First-principles data

Within PET-OMat-S (machine-learned potential), PdNiTe2Se2 in P2/m (1 + 1 superlattice) is found to have a B_0 of 53 GPa.
Within PBE+D3(BJ), a sheet of InGaSSe (two layers, turned 180°, Se over Ga) is found to have an ionization potential (IP) of 5.88 eV.
Within MACE-MPA-0 (machine-learned potential), CdMnO2 in P3m1, #156 (remark: not the ground state) is found to have a G_VRH of 16.42 GPa, a modulus of elasticity (Hill average) of 46.38 GPa, a single-crystal elastic constant C11 of 117.7 GPa, a single-crystal elastic constant C12 of 79.02 GPa, a single-crystal elastic constant C13 of 76.02 GPa and a single-crystal elastic constant C33 of 99.86 GPa.
Within HSE06 hybrid DFT, a free-standing 2D crystal of InSbSe2Te (remark: doubtful) is found to have an ionization potential (IP) of 5.96 eV.
Within DFT (PBEsol), FeB in Pnma, #62 is found to have a net magnetic moment μ of 0.56 Bohr magnetons per atom. Experiment gives it a saturation moment per atom of 0.56 μB (FeB type, bulk magnetic measurements).
Ga3AlN2SbP in Cm (1 + 1 superlattice) was studied in MACE-MPA-0 (machine-learned potential), where its B_0 equals 47 GPa.
HfZrSe2Te2 in C2/m, #12 (2:2 superlattice) was studied in PBE+D3(BJ), where its cell volume per atom equals 26.7 Å³/atom.
A sheet of CdCl2 (two layers, turned 180°, Cl over Cl) was studied in HSE03, where its ionization potential (IP) equals 8.77 eV.
A free-standing 2D crystal of BN (parallel bilayer, N-on-N stacking) was studied in HSE06 hybrid DFT (remark: doubtful: the step to a band edge, which was taken from another method's bands, may not hold here), where its EA equals 0.97 eV.
A free-standing 2D crystal of WS2 (double layer, interlayer rotation 180°, S at the W top site) was studied in DFT-LDA, where its calculated bandgap energy equals 1.33 eV.
Within DFT (PBEsol), ordered Ba0.5Sr0.5F2 in P4/mmm, #123 (1:1 superlattice) is found to have a cell volume per atom of 17.8 Å³/atom.
Within DFT (PBE), wurtzite AlSb is found to have a hole effective mass (harmonic mean over directions) of 0.199 m0. Experiment gives AlSb (zincblende, F-43m) a hole mass of 0.4 m_e (300 K).
Within DFT (PBEsol), Cu4CoNiSn2 in C2/m, #12 (2:2 superlattice) is found to have a DOS near E_F (about ±0.4 eV) of 0.604 states/eV per atom and a spin polarisation near the Fermi level of -7.55 %.
ordered Cd0.5Hg0.5S in Pca2_1, #29 (2:2 superlattice) was studied in r2SCAN meta-GGA, where its conduction-band effective mass equals 0.08 m0.
ThNCl in P4/nmm, #129 was studied in HSE06 hybrid DFT, where its calculated bandgap energy equals 3.66 eV. When it is measured, the band gap is 3.79 eV (UV-vis diffuse reflectance).
SnGe3TeSe2S in Pm, #6 (1:1 superlattice) was studied in SCAN (remark: doubtful: it includes the strain energy of another functional's geometry), where its heat of formation equals -0.19 eV atom⁻¹.